DFT results

1. orthorhombic O₆Sn₅Zn (space group Pmm2, orthorhombic), uniaxial strain ε = +1% along [010]: PBE+D3(BJ) E(ε) − E(0) 0.090 meV/atom, longitudinal stress in uniaxial tension (+) or compression (−) 0.196 GPa
2. V3Pb (space group P63/mmc): GGA-PBEsol DOS near EF (about ±0.2 eV) 1.345 states/eV per atom
3. V2TaNbO8 (space group C2/m): MACE-MPA-0 (machine-learned potential) bulk modulus K 178 GPa
4. orthorhombic O₇Sn₄Te (space group Pmm2, orthorhombic): MACE-MPA-0 (machine-learned potential) atomic volume 16 A^3/atom
5. trigonal ZnSnN₂ (zinc tin nitride) (space group P3m1, trigonal): PET-MAD-S 1.6+D3(BJ) (machine-learned potential) ΔEf -0.1 eV per atom
6. monoclinic Pd₂PtSi₄Ti (space group Pm, monoclinic), at 10 GPa: PET-OMat-S (machine-learned potential) atomic volume 14 A^3/atom
7. Ti2Co2NiSi4 (space group P3m1): GGA-PBEsol unit cell dimension a 3.743 angstrom, cell length c 10.14 angstrom, density ρ 5.191 g/cm^3, average nearest-neighbor distance ⟨dNN⟩ 2.336 angstrom, shortest Ni–neighbor distance in the first coordination shell 2.326 angstrom, distance from nickel to the furthest atom in its first coordination sphere 2.496 angstrom
8. MnFeAsCl (space group P3m1), at 4 GPa: MACE-MPA-0 (machine-learned potential) (remark: doubtful: it relaxed to a cell whose proportions differ from the given one's by over 8%) atomic volume 16 A^3/atom
9. monoclinic Hf₂NbO₈Ti (space group P2, monoclinic), uniaxial strain ε = +0.75% along [010]: GGA-PBEsol distance from oxygen to the furthest atom in its first coordination sphere 2.097 angstrom, avg. transverse strain εT -0.332 %
10. rhombohedral Cl₄CsLa (space group R3̄m, rhombohedral), at 3 GPa: GGA-PBEsol computed smallest direct gap 4.464 eV
11. tetragonal BiGeSbTe₄ (space group I4̄m2, tetragonal): GGA-PBEsol density ρ 6.893 g/cm^3, average nearest-neighbor distance ⟨dNN⟩ 2.990 angstrom, unit cell dimension a 6.078 angstrom, cell length c 11.92 angstrom, d_avg (Te site to first-shell neighbours) 3.035 angstrom
12. monoclinic GeNi₃Si₃Ta (space group Pm, monoclinic), under biaxial strain of -0.75% in the (001) plane: GGA-PBEsol DOS near EF (about ±0.2 eV) 0.405 states/eV per atom, E(ε) − E(0) 1.095 meV/atom, mean in-plane normal stress in the tension-positive convention -1.692 GPa
13. hcp scandium (space group P6₃/mmc, hexagonal), at 1.5 GPa: GGA-PBEsol unit cell dimension a 3.251 angstrom, cell length c 5.036 angstrom, density ρ 3.239 g/cm^3, average nearest-neighbor distance ⟨dNN⟩ 3.141 angstrom, shortest Sc–neighbor distance in the first coordination shell 3.141 angstrom, distance from scandium to the furthest atom in its first coordination sphere 3.251 angstrom [experiment: Sc (hex, P63/mmc) at ambient pressure: density = 2.99 g/cm³; Sc (hexagonal, P63/mmc) at ambient pressure: a = 3.31 Å]
14. PtBi2 (space group P31m), -3% biaxial strain in the (0001) plane: PET-MAD-S 1.6 (machine-learned potential) atomic volume 26 A^3/atom [experiment: unstrained PtBi2 (Pa-3): volume = 25.09 Å³/atom (diffraction)]
15. trigonal Al₃AsPSb (space group P3m1, trigonal): DFT-LDA computed smallest direct gap 0.721 eV
16. orthorhombic AlB₂In₃Sb₆ (space group C222, orthorhombic): GGA-PBEsol atomic volume 27 A^3/atom
17. orthorhombic Pt₃Rb₂S₄ (space group Fmmm, orthorhombic), using the Rb₂Ni₃S₄ cell parameters: HSE06 hybrid DFT computed band gap 1.6 eV
18. rhombohedral AlInO₃ (space group R3c, rhombohedral): GGA-PBEsol density ρ 6.171 g/cm^3, average nearest-neighbor distance ⟨dNN⟩ 1.935 angstrom, unit cell dimension a 5.151 angstrom, cell length c 13.34 angstrom, mean bond length between the Al site and its 6 nearest neighbours 1.939 angstrom
19. Ca3AsI3 (space group Pm-3m): r2SCAN meta-GGA computed smallest direct gap 1.676 eV
20. tetragonal HfO₈Sn₂Zr (space group P4̄m2, tetragonal): HSEsol computed smallest direct gap 4.882 eV
21. monoclinic MgO₆Si₂Zn (space group C2/c, monoclinic): rSCAN computed band gap 4.7 eV
22. tetragonal NaBiTi₂O₆ (bismuth sodium titanate) (space group P4mm, tetragonal): MACE-MPA-0 (machine-learned potential) (remark: doubtful: it relaxed to a cell whose proportions differ from the given one's by over 8%) frequency of the lowest Γ-point optical mode (negative values denote imaginary frequencies) 88.04 cm^-1
23. wurtzite gallium(III) phosphide (space group P6₃mc, hexagonal), under biaxial strain of -1.5% in the (0001) plane: r2SCAN meta-GGA strain perpendicular to the (0001) plane 0.537 %
24. Si3P4 (space group Fd-3m): MS2 (remark: doubtful) DOS near EF (about ±0.4 eV) 0.224 states/eV per atom